Simulation summary

Measurements on LiTaO3 (R3c) find a formation enthalpy of -1416 kJ/mol, or -2.935 eV/atom (rhombohedral, powder, 298 K, oxide melt solution calorimetry with thermochemical cycle). With DFT (PBEsol), we obtain for LiNbO3-type LiTaO3 (remark: doubtful: it includes the strain energy of another functional's geometry) a ΔEf of -2.79 eV per atom.
With AM05, we obtain for a neutral Mo vacancy (site 1 of 2) in beta′-MoO3 (P21/c) (32-atom cell, Mo-rich) (remark: doubtful: it includes the strain energy of another functional's geometry) a formation energy E_f of 10.31 eV.
Calculations on the (100) surface of tin oxide (SnO2) (P4_2/nmc, No. 137) (10.8 Å film) with DFT-LDA (remark: doubtful: it includes the strain energy of another functional's geometry) yield a surface energy of 1.28 J m⁻².
With DFT (PBEsol), we obtain for the Ge1 Si1 Zr1(010) surface (Fdd2, No. 43) (11.4 Å film) a calculated bandgap of 0.00 eV.
With DFT-LDA, we obtain for the (110) surface of zinc-blende SiGe (F-43m) (21.8 Å film, hydrogen-capped) (remark: doubtful: it includes the strain energy of another functional's geometry) a surface formation energy with respect to the bulk and H2 molecules of 0.080 J m⁻².
Calculations on a neutral Ag-on-Ge antisite defect in lithium silver tin germanide (Li2Ag4SnGe) (R-3m, No. 166) (32-atom cell, from the pure elements) with DFT (PBEsol) (remark: doubtful) yield a formation energy E_f of 0.14 eV.
Calculations on N1 Se1 Ta1 (P2_1/c, No. 14) with PET-OMat-S (machine-learned potential) yield a volume per atom of 14.8 Å3/atom.
With optB88-vdW, we obtain for ordered TaAs0.5P0.5 (Imm2, No. 44) an average DOS within approximately ±0.2 eV of the Fermi level of 0.123 states/eV per atom.
With PET-MAD-S 1.6+D3(BJ) (machine-learned potential), we obtain for a neutral Se-on-Te antisite defect (site 2 of 5) in Bi3 Sb1 Se1 Te5 (P1, No. 1) (30-atom cell, from the pure elements) a formation energy E_f of -0.26 eV.
Calculations on the ordered Sn0.25Ge0.75(11-20) surface (R3m, No. 160) (6.3 Å film, hydrogen-capped) with DFT (PBEsol) yield an ionization potential (IP) of 4.60 eV.
Calculations on a neutral C vacancy in C1 Hf2 N3 Ti2 (R-3m, No. 166) (32-atom cell) with DFT (PBE) yield an average DOS within approximately ±0.4 eV of the Fermi level of 0.366 states/eV per atom.
When HfO2 (phase not stated) is measured, the electron affinity is 2.5 eV. Calculations on the monoclinic HfO2(001) surface (5.2 Å film) with r2SCAN meta-GGA (remark: doubtful: the cells may differ in a second way, such as a distortion that only some of them made, so their differences needn't come from the stated change) yield an E_vac − E_CBM of 2.65 eV.
With WC, we obtain for the (0001) surface of Sm (R-3m) (6.1 Å film) an average DOS within approximately ±0.2 eV of the Fermi level of 8.132 states/eV per atom, a spin polarization ratio near the Fermi energy of 85.77 % and a largest single-site spin moment (m_max) of 5.929 Bohr magnetons.
With PET-MAD-S 1.6 (machine-learned potential), we obtain for yttrium thallium bromide (YTlBr4) (Cmmm, No. 65) a volume per atom of 39.8 Å3/atom.
With DFT-LDA, we obtain for nickel indium antimonide (Ni3In2Sb2) (C2/m, No. 12) an average DOS within approximately ±0.2 eV of the Fermi level of 0.412 states/eV per atom.
With PBE+D3(BJ), we obtain for Mo1 S3 Se1 Ta1 (P3m1, No. 156) (remark: doubtful) an average DOS within approximately ±0.4 eV of the Fermi level of 0.351 states/eV per atom.
With PET-MAD-S 1.6 (machine-learned potential), we obtain for the (11-20) surface of thallium titanium fluoride (Tl2TiF6) (P-3m1, No. 164) (5.9 Å film) a surface energy of 0.25 J m⁻².
With HSE06@PBE, we obtain for a neutral C-on-Si antisite (site 5 of 7) in SnSi7C8 (Pm) (32-atom cell) a calculated widest gap in the density of states around EF of 2.350 eV and a calculated energy separation between the highest filled and lowest empty states of 2.350 eV.
Experiment gives MgO (Fm-3m) an ionisation energy of 6.7 eV (MIES). Calculations on the rock-salt MgO(001) surface (4.2 Å film) with HSEsol yield an ionization potential (IP) of 6.43 eV.
With DFT-LDA, we obtain for the (11-20) surface of chromium phosphide (CrP) (P6_3/mmc, No. 194) (7.6 Å film) (remark: doubtful) an average DOS within approximately ±0.2 eV of the Fermi level of 0.839 states/eV per atom.
With r2SCAN+rVV10, we obtain for ordered CdTe0.25Se0.75 (P-43m, No. 215) a calculated bandgap of 1.01 eV.
In the lab, YNbO4 (C2/c) shows an optical gap of 4.4 eV (at an unstated temperature, from Tauc plots of transmittance, on a single crystal). Calculations on yttrium niobium oxide (YNbO4) (P2_1, No. 4) with r2SCAN meta-GGA yield a calculated direct band gap of 3.517 eV.
When KCl (Fm-3m) is measured, the ionisation energy is 8.72 eV (photoelectric threshold). With r2SCAN meta-GGA, we obtain for the rock-salt KCl(001) surface (Fm-3m, No. 225) (6.2 Å film) an ionization potential (IP) of 6.55 eV.
Calculations on the (11-20) surface of CoAgAl4 intermetallic (R-3m, No. 166) (4.1 Å film) with r2SCAN meta-GGA (remark: doubtful: it includes the strain energy of another functional's geometry) yield a surface energy of 1.33 J m⁻².